Calculated properties

r²SCAN run on orthorhombic Cu1 Pr2 S1 [Cmcm] finished: volume = 24.9 A^3/atom
r²SCAN run on rhombohedral B2 Co7 Sc3 [R-3m] finished: volume = 12.0 A^3/atom
r²SCAN run on orthorhombic Ge3 Sc2 [Immm] finished: formation energy = -0.66 eV atom⁻¹
r2SCAN, with faces that a learned potential relaxed and DFT didn't run on monoclinic As1 S3 Sc6 [P2₁/m] finished: formation energy of a 5 nm nanoparticle from MLIP-relaxed slabs (no DFT relaxation) = -1.382 eV atom⁻¹
r2SCAN+rVV10 run on CuCd2InS4 [I-4] finished: net magnetization = 0.00 μB/atom
r²SCAN run on CuAl2-type dimolybdenum boride finished: equilibrium crystal shape (ECS) elongation = 1.01, equilibrium crystal shape (ECS) flatness = 1, weighted surface energy of the Wulff shape = 3.16 J m⁻², formation energy at a particle size of 5 nm = -0.030 eV atom⁻¹, Wulff crystal sphericity = 0.97
r2SCANh run on monoclinic N1 O32 Sn3 Ti12 [C2] finished: volume = 10.6 A^3/atom
HSE06 run on CaSb2 [P21/m] finished: calculated VBM–CBM gap = 0.00 eV [experiment: band gap = 0 eV (a metal, no gap)]